First-principles data

Formula; Symmetry; System; Functional; Remark; Result; experimental value
Ta6C2N; P312; -; PET-MAD-S 1.6 (machine-learned potential); -; enthalpy of formation -0.82 eV per atom; -
NbW2MoS8; Pmm2; As substituting for S (next to 2 Mo and 1 W), 1 in 32; GFN1-xTB (tight binding); -; density of states N(E) averaged over approximately EF ± 0.4 eV 0.441 states/eV per atom; -
tetragonal iridium ruthenium nickel germanide (IrRu2NiGe2); #115; (001) face, 6.2 Å film; DFT (PBE); -; density of states N(E) averaged over approximately EF ± 0.2 eV 1.419 states/eV per atom; -
monoclinic yttrium scandium indium nitride (Y3Sc2InN6); #6; neutral Sc-on-Y antisite (site 3 of 3), 24-atom cell; HSEsol; -; "theoretical width of the largest electronic gap close to EF 1.554 eV; theoretical occupied-unoccupied gap 1.554 eV"; -
In5As2Sb3; I-4m2; -; DFT (PBE); -; bulk modulus 41 GPa; -
orthorhombic silver indium telluride (AgInTe2); #43; -; DFT (r2SCAN); -; electron effective mass m* 0.06 m_0; -
Al3NPAs; P3m1; (11-20) surface, 3.7 Å film; WC; doubtful: it includes the strain energy of another functional's geometry; surface energy per unit area 0.36 J m⁻²; -
trigonal Ge2SbAlSe5; #156; -; rev-vdW-DF2; -; "cell parameter a 3.910 Å; c 15.91 Å; ρ_calc 5.431 g/cm3; mean nearest-neighbor separation 2.711 Å; average spacing between neighboring layers 15.91 Å"; -
alpha-Bi (11-20); -; 6.9 Å film; DFT (PBE); -; "mean nearest-neighbor separation 2.959 Å; separation of the film's two opposite outermost atomic planes 4.309 Å; minimum distance between any two atoms 2.864 Å"; -
rhombohedral copper chromium sulfide (CuCrS2); #160; Ni atom occupying a Cu lattice site, 1 in 7; DFT (PBE); -; theoretical occupied-unoccupied gap 0.000 eV; -
rhombohedral ordered In0.5Al1.5O3; #146; N atom occupying an O lattice site (4-fold site), 8.33% N; DFT (PBE); -; "net μ_spin per cell 1 Bohr magnetons; highest spin magnetic moment among all atomic sites 0.565 Bohr magnetons"; -
B1 PbS (110); -; 18.8 Å film; DFT (PBEsol); -; surface energy per unit area 0.49 J m⁻²; -
rhombohedral Cd2SnSiO6; #146; -; DFT (PBE); -; electron effective mass m* 0.19 m_0; -
zinc-blende InP; F-43m; (110) surface, 4.2 Å film; PET-OMAD-S (machine-learned potential); -; surface energy per unit area 0.59 J m⁻²; surface energy = 0.86 J/m² ((110) face, fracture surface energy)
Al6As5P; Cm; -; DFT (PBE); -; volume per atom 23.1 Å³/atom; -
trigonal Ni-Cu-Al compound NiCuAl4; #156; Hg atom occupying an Al lattice site (next to 3 Ni), 1 in 16; DFT (PBEsol); -; density of states N(E) averaged over approximately EF ± 0.4 eV 0.378 states/eV per atom; -
orthorhombic Sc-V-Al compound ScVAl2 (110); #47; 6.9 Å film; MACE-MPA-0 (machine-learned potential); -; surface energy per unit area 1.20 J m⁻²; -
monoclinic WMoS2Te2; #8; free-standing 2D crystal, 2 layers; rVV10; -; energy of cleavage 0.43 J m⁻²; -
Sc2O3; P-3m1; -; PET-MAD-S 1.6+D3(BJ) (machine-learned potential); -; volume per atom 10.9 Å³/atom; Sc2O3 (Ia-3): volume = 11.92 Å³/atom (diffraction)
monoclinic sodium cobalt tin oxide (Na2CoSnO4); #12; (010) face, 4.7 Å film; DFT (PBE); -; WF 4.16 eV; -
SnSiGe2; P63mc; (10-10) surface, 3.6 Å film, hydrogen-capped; BLYP; -; ionisation energy 4.54 eV; -
WMoO6; Pm; sheet, 1 layer; HSE06@PBE; doubtful; EA 7.18 eV; -
trigonal TaSSe; #156; neutral Se-site vacancy (site 4 of 4), 36-atom cell; PBE+D3(BJ); -; "average outward breathing displacement of the defect's nearest neighbours 0.204 Å; maximum change in position of a host atom 0.626 Å"; -
monoclinic Co-Cu compound CoCu (100); #12; 4.0 Å film; DFT (PBEsol); -; "density of states N(E) averaged over approximately EF ± 0.2 eV 0.936 states/eV per atom; degree of spin polarisation around EF -63.84 %; highest spin magnetic moment among all atomic sites 1.652 Bohr magnetons"; -
tetragonal ordered GaP0.8As0.2; #82; Sb atom occupying an As lattice site, 1 in 4; DFT (PBE); -; "cell parameter a 8.812 Å; c 5.575 Å; mean distance between the dopant and its 4 nearest neighbours 2.605 Å; ΔV_atom/V_atom 1.187 %"; -
Ti2CN; P4/mmm; neutral N vacancy, under +1% of biaxial strain in the (001) plane, 32-atom cell; DFT (PBEsol); -; density of states N(E) averaged over approximately EF ± 0.4 eV 0.301 states/eV per atom; -
body-centered cubic Nb (110); -; 18.7 Å film; DFT (PBEsol); -; WF 4.60 eV; work function = 4.63 eV ((110) face)
β-RuP4 (001); #2; 18.6 Å film; DFT (r2SCAN); -; ionisation energy 5.23 eV; -
trigonal TiSnSi2O8; #156; -; DFT (r2SCAN); -; enthalpy of formation -2.65 eV per atom; -
orthorhombic Pd-Sn compound PdSn (100); #62; 9.1 Å film; DFT (r2SCAN); -; WF 4.44 eV; -
tetragonal lanthanum nickel germanide (LaNi2Ge2); #139; (100) face, 8.3 Å film; PET-OMat-S (machine-learned potential); -; surface energy per unit area 1.14 J m⁻²; -
orthorhombic molybdenum rhenium sulfide (MoReS4); #51; free-standing 2D crystal, 1 layer; PBE+D3(BJ); -; WF 4.47 eV; -